cubic SrTiO3 (space group Pm-3m)
functional: HSE
remark: without LO-TO splitting
highest-frequency Γ mode without LO–TO splitting: 536 cm-1
experimental value: highest zone-centre phonon = 546.1 cm⁻¹ (cubic perovskite, single crystal, 300 K, FTIR reflectivity)

orthorhombic strontium zirconate (space group Pnma)
functional: PBE0
remark: without LO-TO splitting
highest-frequency Γ mode without LO–TO splitting: 799 cm-1

Y$_9$Al$_5$S$_{21}$ (space group R3)
functional: r²SCAN
remark: without LO-TO splitting
highest-frequency Γ mode without LO–TO splitting: 498 cm-1

Ca6SnO8 (space group Fm-3m)
functional: r²SCANh
remark: without LO-TO splitting
highest-frequency Γ mode without LO–TO splitting: 558 cm-1

orthorhombic germanium disulfide
functional: r²SCAN+rVV10
remark: without LO-TO splitting
highest-frequency Γ mode without LO–TO splitting: 434 cm-1

Ga4GeSb2Te (space group I-42m)
functional: r²SCAN
remark: without LO-TO splitting
highest-frequency Γ mode without LO–TO splitting: 271 cm-1

Ca$_2$SnO$_4$ (calcium orthostannate) (space group Pbam)
functional: PBE0
remark: without LO-TO splitting
highest-frequency Γ mode without LO–TO splitting: 635 cm-1

CdCN2 (space group R-3m)
functional: HSEsol
remark: without LO-TO splitting
highest-frequency Γ mode without LO–TO splitting: 2075 cm-1

tetragonal thallium indium ditelluride (space group I4/mcm)
functional: r²SCAN+rVV10
remark: without LO-TO splitting
highest-frequency Γ mode without LO–TO splitting: 189 cm-1

Gd$_3$FeO$_6$ (space group Cmc2$_1$)
functional: r²SCAN+rVV10
remark: without LO-TO splitting
highest-frequency Γ mode without LO–TO splitting: 656 cm-1

ordered Ba$_{0.8}$Sr$_{0.2}$O (space group I4/m)
functional: r²SCANh
remark: without LO-TO splitting
highest-frequency Γ mode without LO–TO splitting: 314 cm-1

hexagonal La2O2S (space group P-3m1)
functional: r²SCAN
remark: without LO-TO splitting
highest-frequency Γ mode without LO–TO splitting: 409 cm-1

SrMnSeO$_6$ (space group P312)
functional: r²SCAN+U
remark: without LO-TO splitting
highest-frequency Γ mode without LO–TO splitting: 714 cm-1

wurtzite magnesium telluride
functional: r²SCAN+rVV10
remark: without LO-TO splitting
highest-frequency Γ mode without LO–TO splitting: 269 cm-1

ordered CdSn$_{0.5}$Ge$_{0.5}$P$_2$ (space group I-4)
functional: r²SCANh
remark: without LO-TO splitting
highest-frequency Γ mode without LO–TO splitting: 375 cm-1

CuTaO3 (space group C2/m)
functional: HSE
remark: without LO-TO splitting
highest-frequency Γ mode without LO–TO splitting: 948 cm-1

A-lanthanum oxide
functional: r²SCAN
remark: without LO-TO splitting
highest-frequency Γ mode without LO–TO splitting: 441 cm-1
experimental value: highest zone-centre phonon = 408 cm⁻¹ (single crystal, Raman spectroscopy)

pseudowollastonite-type strontium germanate
functional: r²SCANh
remark: without LO-TO splitting
highest-frequency Γ mode without LO–TO splitting: 910 cm-1

ZrSnF6 (space group P2/c)
functional: PBE0
remark: without LO-TO splitting
highest-frequency Γ mode without LO–TO splitting: 562 cm-1

Mg$_2$Ge$_3$O$_8$ (space group P4$_3$32)
functional: r²SCAN
remark: without LO-TO splitting
highest-frequency Γ mode without LO–TO splitting: 782 cm-1

CuMgInTe$_3$ (space group C222$_1$)
functional: r²SCAN
remark: without LO-TO splitting
highest-frequency Γ mode without LO–TO splitting: 275 cm-1

MgMnGe$_2$O$_6$ (space group R3)
functional: r²SCAN+U
remark: without LO-TO splitting
highest-frequency Γ mode without LO–TO splitting: 705 cm-1

Na$_5$Mg$_3$Sb$_2$O$_{10}$ (space group P1)
functional: r²SCAN+U
remark: without LO-TO splitting
highest-frequency Γ mode without LO–TO splitting: 642 cm-1

Al2Te4O11 (space group P21/c)
functional: HSE
remark: without LO-TO splitting
highest-frequency Γ mode without LO–TO splitting: 866 cm-1